formula	space group	system	theory	remark	result	experiment
ScTi₂TaO₈	I4̄, no. 82	-	PBE	-	V/N 10.6 Å³/atom	-
Ni₃Al₄	C2/m, no. 12	(110) slab, thickness t = 3.6 Å	PBEsol	-	surface formation energy 1.82 J m-2	-
Ba3MgNb2O9	P-3m1	neutral O vacancy (next to 2 Nb), 30-atom cell, from the pure elements	LDA	doubtful: it includes the strain energy of another functional's geometry	energy of formation 6.89 eV	-
BN	P-6m2	sheet, 3 layers	non-SCC DFTB+LJ (tight binding)	-	me* 0.54 m0	-
L12 Ni₃Pt	-	-	PBEsol	-	V/N 11.7 Å³/atom	-
InGa2Al3P6	Cm	-	PBE	doubtful	me* 0.35 m0	-
TaMo₃N₄	P3̄m1, no. 164	(101̄0) slab, thickness t = 12.3 Å	PBEsol	-	WF 4.72 eV	-
rutile magnesium fluoride	-	(001) slab, thickness t = 6.2 Å	revTPSS	doubtful: it includes the strain energy of another functional's geometry	surface formation energy 0.92 J m-2	-
Fe (iron)	Fm3̄m, no. 225	(110) slab, thickness t = 12.0 Å	r2SCAN	doubtful	average DOS within approximately ±0.2 eV of the Fermi level 1.712 states/eV per atom	-
ordered Bi₂Te₁.₅S₁.₅	-	2D sheet	PBE+D3(BJ)	-	computed band gap 0.48 eV	-
wurtzite lithium iodide	-	(101̄0) slab, thickness t = 15.8 Å	PBE+D2	doubtful: it includes the strain energy of another functional's geometry	surface formation energy 0.23 J m-2	-
PtNi₃GeSi₃	Pm, no. 6	-	PBEsol	-	cell parameter a 5.232 Å; b lattice parameter 3.449 Å; lattice parameter c 5.737 Å; β (conventional cell) 90.17 °	-
InP (indium(III) phosphide)	-	thin film exposing the (101̄0) face, ~10 Å thick, outermost P replaced by N	PBE	-	mean nearest-neighbour distance 2.593 Å; out-of-plane distance between the outermost atoms 7.201 Å; substituent–host nearest-neighbor distance in the film 2.451 Å	-
TiNbCN	R3m, no. 160	(112̄0) slab, thickness t = 7.7 Å	PBEsol	-	surface formation energy 3.22 J m-2	-
4H-elemental silver	-	neutral interstitial Ag, 36-atom cell, chemical potentials of the pure elements	SCC-DFTB (tight binding)	-	energy of formation 1.55 eV	-
B2 CoFe	Pm3̄m, no. 221	-	SevenNet-0 (machine-learned potential)	-	E_form -0.07 eV atom⁻¹	-
sinoite (disilicon dinitride oxide)	-	neutral N vacancy, 30 atoms per supercell	PBE	-	computed largest spacing between adjacent energy levels near the Fermi level 1.727 eV; computed gap between the highest occupied and lowest unoccupied levels 0.718 eV	-
WMoCuAl5	P4/mmm	Ni substituting for Cu, 1 in 4	SevenNet-0 (machine-learned potential)	-	substitution energy E_sub -0.30 eV	-
WS₂ (tungsten disulphide)	P6₃/mmc, no. 194	2D sheet, 3-layer slab	PBE+SOC	-	ionization energy 5.14 eV	WS2 (R3m): ionisation energy 5.74 eV (film, 1 layer)
In (indium)	Fm3̄m, no. 225	-	PBE	-	average DOS within approximately ±0.2 eV of the Fermi level 0.472 states/eV per atom; average Fermi velocity 13.97 10⁵ m/s	-
PtPdSi	P6̄2m, no. 189	-	PBE	-	E_form -0.71 eV atom⁻¹	-
Co (cobalt)	Fm3̄m, no. 225	(001) slab, thickness t = 8.8 Å	PW91	-	average DOS within approximately ±0.2 eV of the Fermi level 1.177 states/eV per atom; spin polarisation of the electronic states near the Fermi level -74.32 %; maximum site-projected spin moment 1.855 μ_B	-
Ag₃In₂BiO₆	C2/m, no. 12	(010) slab, thickness t = 10.2 Å	PBEsol+D3(BJ)	-	ionization energy 5.04 eV	-
ordered Sn₀.₇₅Si₀.₂₅C	P4̄3m, no. 215	substitutional Ga on the Sn site, on 1 of 12 sublattice sites	PBE	-	cell parameter a 4.878 Å; average distance from the dopant site to its 4 nearest neighbors 2.086 Å; change in average atomic volume -1.415 %	-